First-principles data

With HSE12, we obtain for monoclinic ZnTi8Sb2 [C2/m] a calculated energy gap of 0.00 eV.
With HISS+SOC, we obtain for the orthorhombic Mo3Nb2Ta(010) surface [Cmmm] (4.6 Å film) a calculated energy gap of 0.00 eV.
With HSE06 hybrid DFT, we obtain for the orthorhombic AlGa3Sc2N6(010) surface [Cmmm] (6.4 Å film) a calculated energy gap of 1.12 eV.
Calculations on the trigonal Bi2UO6(10-11) surface [P-3m1] (9.5 Å film) with HSE06 hybrid DFT yield a calculated energy gap of 3.06 eV.
Calculations on the trigonal Sn6CuAu3Pd2(10-10) surface [P-3m1] (10.9 Å film) with HSE06 hybrid DFT yield a calculated energy gap of 0.00 eV.
With HSE06 hybrid DFT, we obtain for the tetragonal ordered Zr0.5Ti1.5Ge(100) surface [I4mm] (5.6 Å film) a calculated energy gap of 0.00 eV.
With HSE06 hybrid DFT, we obtain for CaSnO3 [R-3] a calculated energy gap of 4.82 eV. Experiment gives it a band gap of 4.4 eV (powder, optical absorption).
With HSEsol, we obtain for the (100) surface of YGe [Pnma] (15.8 Å film) a calculated energy gap of 0.00 eV. In the lab, bulk YGe (Cmcm) shows a band gap of 0 eV (metallic, no gap).